Simulation summary

Crystal	Space group	Case	Functional	Remark	Result	experiment
orthorhombic perovskite RbNbO3	-	-	r²SCAN+U	-	volume 13.8 Å³ per atom	volume = 13.63 Å³/atom (300 K, diffraction)
cubic HfB6	Pm-3m	-	DFT-r2SCAN	-	density 6.18 g/cm³; energy above competing phases 549 meV/atom; cohesive energy 6.13 eV/atom; states at Fermi level 0.20 per eV per atom	-
trigonal FeIn2O4(OH)	P3m1	-	r²SCAN+rVV10	-	largest atomic moment 3.67 μB; magnetisation 0.00 T; lead of parallel spins over the best other order -277 meV per magnetic atom	-
hexagonal NdMg3Pt3In3	P-6m2	-	DFT-r2SCAN	4f moments left out	net moment 0.00 μB per atom	-
Na3Mn2Cl8	C2/c	-	r²SCAN+U	-	volume 23.5 Å³ per atom	-
Ag2CdFe2Se5	Cmc21	-	DFT-r2SCAN	-	density 5.55 g/cm³; energy above competing phases 25 meV/atom; cohesive energy 3.26 eV/atom	-
KCrTe2	R-3m	-	DFT-r2SCAN	-	energy of formation -0.81 eV per atom	-
cubic P	Pm-3m	-	DFT-PBE	-	energy above competing phases 128 meV/atom	-
hexagonal CsZnAs	P63/mmc	-	r²SCAN+rVV10	-	density 5.03 g/cm³; energy above competing phases -74 meV/atom; cohesive energy 2.41 eV/atom	-
rhombohedral NaAlS2	R-3m	-	r²SCANh	-	net moment 0.00 μB per atom	-
rhombohedral TiVN2	R-3m	spin polarisation off	DFT-r2SCAN	-	theoretical band gap 0.00 eV	-
orthorhombic K2CuAlP2	Ibam	-	DFT-r2SCAN	-	density 2.94 g/cm³; cohesive energy 3.23 eV/atom	-
TlInSnTe4	I-4	-	DFT-HSE06	-	theoretical band gap 1.55 eV	-
triclinic FeRuO3F2	P-1	-	DFT-r2SCAN	-	density 5.26 g/cm³; cohesive energy 4.70 eV/atom	-
orthorhombic Th2Zr4H13	Imm2	-	DFT-r2SCAN	-	volume 10.1 Å³ per atom	-
orthorhombic NaFeSiF7	Imma	-	DFT-r2SCAN	-	net moment 0.00 μB per atom	-
rhombohedral CoWF6	R-3	transition: Curie	r²SCAN+U fit to orders	-	mean-field Curie temperature by the fit to orders 114 K	-
double perovskite Pr2CoRuO6	-	double counting: fixed, kelvin: 600	PBEsol+DMFT at 600 K with a fixed double counting	4f levels left out	magnetic ions' share of the states at the poorer edge of the gap by DMFT, taken as 0 if there is no gap or a wide band sets it 56 %	-
orthorhombic NaNiWCl6	P2221	-	r²SCAN+U+rVV10	-	volume 23.9 Å³ per atom	-
Sr3Mg2Cu2P4	P-3m1	-	DFT-r2SCAN	-	energy of formation -1.04 eV per atom	-
rhombohedral Li4Ni3MnO8	R-3m	-	DFT-r2SCAN	-	energy of formation -1.75 eV per atom	-
rhombohedral SrPbHgWO6	R3	-	DFT-r2SCAN	-	theoretical band gap 2.12 eV	-
Ni2SeS5	P21	-	DFT-PBE	-	net moment 0.00 μB per atom	-
orthorhombic Cs5Cd2Tl10	Amm2	-	r²SCAN+rVV10	-	energy of formation -0.17 eV per atom	-